First-principles data

Cs2SiF6 (Fm-3m, No. 225)
functional: PET-MAD-S 1.6 (machine-learned potential)
volume: 19.5 Å³/atom
lab value: volume 19.52 Å³/atom (diffraction)

cristobalite-like GeSe2 (I-42d, No. 122), -0.8% strain applied along the [100] axis
functional: DFT-PBEsol
lattice constant c: 9.684 Å
density: 4.782 g/cm³
mean distance to the nearest neighbour: 2.377 Å
shortest distance from Ge to its first shell of neighbours: 2.377 Å
longest distance from Ge to its first shell of neighbours: 2.377 Å
mean transverse strain: 0.146 %
lab value: unstrained GeSe2 (I-42d): a = 5.731, c = 9.691 Å (powder X-ray diffraction); unstrained GeSe2 (orthorhombic): density 4.345 g/cm³

rock-salt CaSe (Fm-3m)
functional: DFT-PBE
remark: without LO-TO splitting
highest zone-center phonon: 169 cm-1
lab value: highest zone-centre phonon 168 cm⁻¹ (single crystal, infrared reflection)

Pb2TiSnO6 (P4mm, No. 99), uniaxial strain ∥ [001]: +1%, transverse dimensions constant
functional: DFT-PBEsol
energy relative to the unstrained cell: 0.305 meV/atom
uniaxial stress, positive in tension: 1.175 GPa

Pb5SSeTe3 (I4mm)
functional: DFT (LDA)
remark: doubtful: the gap is so narrow that the bands may be inverted
electron effective mass: 0.19 m_e

LiScF4 (R-3m, No. 166), +1.5% [0001]/[1-100] shear strain
functional: HSEsol
calculated band gap: 8.28 eV

ordered Sn0.0625Ge0.0625Si0.875 (P-42m, No. 111)
functional: HSE06@PBE
calculated band gap: 0.87 eV

Cu2O (Pn-3m, No. 224), +3% strain applied along the [111] axis
functional: DFT-PBE
calculated band gap: 0.51 eV
lab value: unstrained Cu2O (cuprite, Pn-3m): band gap 2.17 eV